Cu2B2S3Se (space group Pc), uniaxial strain ∥ [100]: +1.5%
functional: PET-MAD-S 1.6 (machine-learned potential)
volume: 14.9 Å³/atom

Rh4As4Te3Se (space group R3)
functional: HSE06 hybrid DFT
formation energy: -0.74 eV/atom

Heusler MnNi2Sb (space group Fm-3m)
functional: DFT (PBEsol)
density of states within about 0.2 eV of the Fermi level: 0.550 states/eV per atom
mean Fermi velocity: 4.542 10⁵ m/s
spin polarisation near the Fermi level: -11.16 %
elastic constant C11: 160.6 GPa
elastic constant C12: 160.7 GPa
elastic constant C44: 83.22 GPa

RbTaP2O8 (space group C2/m)
functional: AM05
calculated band gap: 3.39 eV

In2Se (indium(I) selenide) (space group Pnnm)
functional: BEEF-vdW
calculated band gap: 0.00 eV

PbHg2SnS4 (space group Pmmm)
functional: DFT (PBEsol)
formation energy: -0.31 eV/atom

Zr3NbMg2C2 (space group P-6m2)
functional: MACE-MPA-0 (machine-learned potential)
formation energy: -0.44 eV/atom

La2RuGa10 (space group I4/mmm)
functional: DFT (PBEsol)
density of states within about 0.4 eV of the Fermi level: 0.368 states/eV per atom

TmZnSn (space group P63/mmc)
functional: DFT (PBEsol)
density of states within about 0.2 eV of the Fermi level: 2.926 states/eV per atom
spin polarisation near the Fermi level: -90.05 %
largest spin moment on one atom: 1.272 μB

MnCu3Zn4 (space group P4/mmm), -0.75% biaxial strain in the (100) plane
functional: DFT (PBEsol)
density of states within about 0.2 eV of the Fermi level: 0.346 states/eV per atom
spin polarisation near the Fermi level: -20.76 %
largest spin moment on one atom: 2.672 μB
energy relative to the unstrained cell: 0.801 meV/atom
mean in-plane stress, positive in tension: -1.421 GPa

NiV2Se6 (space group C2/m)
functional: r2SCAN+rVV10
density of states within about 0.2 eV of the Fermi level: 0.290 states/eV per atom

Zr6GeSi (space group P-6m2)
functional: PET-OMAD-S (machine-learned potential)
remark: without LO-TO splitting
highest zone-center phonon frequency: 287 cm-1

CuSn2Te3 (space group Immm)
functional: r2SCAN meta-GGA
longest distance from Sn to its first shell of neighbours: 3.125 Å

WRu5Al4 (space group P4/mmm), at 5 GPa
functional: r2SCAN meta-GGA
lattice constant a: 2.979 Å
lattice constant c: 15.03 Å
density: 9.923 g/cm³
mean distance to the nearest neighbour: 2.572 Å
mean distance from the W site to its 8 nearest neighbours: 2.635 Å

Sc3In3TiSe8 (space group R-3m)
functional: BEEF-vdW
volume: 27.2 Å³/atom

Cu6SbSn (space group P-6m2)
functional: DFT (PBEsol)
volume: 14.0 Å³/atom

BaBiSe2F (space group P4/nmm), +1.5% uniaxial strain along [110], other dimensions held
functional: r2SCAN meta-GGA
remark: doubtful: two programs disagree under PBEsol
hole mass (harmonic mean over directions): 0.348 m_e

antifluorite potassium hexachlororhenate
functional: WC
remark: not the ground state
largest spin moment on one atom: 1.973 μB
median energy of the optical transitions: 7.978 eV
observed: ordered moment = 2.6 μB (for Re, 4.2 K)

In5Ga3N4As4 (space group R3m)
functional: DFT (PBEsol)
density of states within about 0.4 eV of the Fermi level: 0.111 states/eV per atom

Ba3RuS6 (space group R-3c)
functional: r2SCAN meta-GGA
density of states within about 0.4 eV of the Fermi level: 0.853 states/eV per atom

Ni4AgPdSn8 (space group C2/m), (001) biaxial strain, ε = -1%
functional: r2SCAN meta-GGA
density of states within about 0.4 eV of the Fermi level: 0.329 states/eV per atom
energy relative to the unstrained cell: 2.166 meV/atom
mean in-plane stress, positive in tension: -1.812 GPa

MnPt6Ni (space group P4/mmm)
functional: HISS
calculated band gap: 0.00 eV

K2TeBr6 (potassium hexabromotellurate) (space group I4/m)
functional: DFT-LDA
remark: doubtful
hole mass (harmonic mean over directions): 2.176 m_e

CoIn4 (space group Im-3m)
functional: DFT (PBEsol)
volume: 21.9 Å³/atom

Ca2AgBiTe4 (space group P2/m)
functional: SCAN
calculated smallest direct gap: 0.623 eV

CsCl-type IrAl, uniaxial strain ∥ [001]: +1.5%
functional: DFT (PBEsol)
calculated band gap: 0.00 eV

Cd3HgSSe3 (space group P3m1)
functional: SCAN0
calculated band gap: 1.88 eV

Pb3ZnTaNbO9 (space group P3m1)
functional: DFT (PBEsol)
hole mass (harmonic mean over directions): 0.735 m_e

ZrRuCoAl (space group F-43m)
functional: vdW-DF2
density of states within about 0.2 eV of the Fermi level: 0.155 states/eV per atom
mean Fermi velocity: 3.507 10⁵ m/s

Zr5CdPb3 (space group P63/mcm), -1% biaxial strain in the (0001) plane
functional: r2SCAN meta-GGA
calculated band gap: 0.00 eV

Pt2Mo-type VNi2
functional: r2SCAN meta-GGA
lattice constant a: 2.503 Å
lattice constant b: 3.531 Å
lattice constant c: 7.537 Å
density: 8.394 g/cm³
mean distance to the nearest neighbour: 2.494 Å
shortest distance from V to its first shell of neighbours: 2.501 Å
observed: a = 2.559, b = 3.549, c = 7.641 Å (diffraction, on the paper's own axes)

CoPtCu6 (space group P-6m2)
functional: PET-OMat-S (machine-learned potential)
volume: 12.3 Å³/atom